{"formula": "hexagonal Zr4GaC2S", "sg": "P-6m2, No. 187", "xc": "revTPSS", "electronic DOS in a window of about ±0.2 eV centered on the Fermi energy [states/eV per atom]": 0.270}
{"formula": "tetragonal LaCuZnGe2 (lanthanum copper zinc germanide)", "sg": "I-4m2, No. 119", "xc": "r²SCAN", "c-axis resistivity–mean free path product [10⁻¹⁶ Ω m²]": 18.77}
{"formula": "cubic intermetallic TaZrMn4", "sg": "F-43m, No. 216", "case": "lattice parameters set to HfZrMn4 values", "xc": "GGA-PBEsol", "lowest zone-center optical phonon frequency (negative if imaginary) [1/cm]": 123.2}
{"formula": "rock-salt ZnO", "sg": "Fm-3m", "measured": "ZnO (P63mc): highest zone-centre phonon = 552 cm⁻¹ (the silent B1 mode, at 10 K, by inelastic neutron scattering, on a single crystal)", "xc": "GGA-PBEsol", "remark": "without LO-TO splitting", "highest-frequency Γ mode without LO–TO splitting [1/cm]": 236}
{"formula": "orthorhombic Sn4SiGe5", "sg": "Imm2, No. 44", "xc": "SevenNet-l3i5 (machine-learned potential)", "E_f [eV atom⁻¹]": 0.04}
{"formula": "PtS", "sg": "R3m", "measured": "PtS (cooperite, P42/mmc): formation enthalpy = -81.6 kJ/mol", "xc": "GGA-PBEsol", "E_f [eV atom⁻¹]": -0.17}
{"formula": "hexagonal Zr5MoC2N4", "sg": "P-6m2, No. 187", "xc": "OFR2", "cell volume per atom [Å^3/atom]": 11.9}
{"formula": "Au2Cu", "sg": "Immm", "case": "on the lattice of Au2Ag", "xc": "optB88-vdW", "electronic DOS in a window of about ±0.2 eV centered on the Fermi energy [states/eV per atom]": 0.298, "average Fermi velocity [10⁵ m/s]": 10.88}
{"formula": "MoGe", "sg": "P213", "xc": "r²SCAN", "lowest zone-center optical phonon frequency (negative if imaginary) [1/cm]": 93.61}
{"formula": "rhombohedral NaLaScNbO6", "sg": "R3, No. 146", "xc": "EV93", "average electronic part of the relative permittivity": 4.246, "orientationally averaged refractive index in the long-wavelength limit": 2.061, "refractive index difference n_e − n_o": -0.045}
{"formula": "orthorhombic intermetallic Ba2Au", "sg": "Amm2, No. 38", "xc": "r²SCAN", "cell volume per atom [Å^3/atom]": 44.5}
{"formula": "monoclinic Nb5VN3 (niobium vanadium nitride)", "sg": "Cm, No. 8", "xc": "GGA-PBEsol", "E_f [eV atom⁻¹]": -1.05}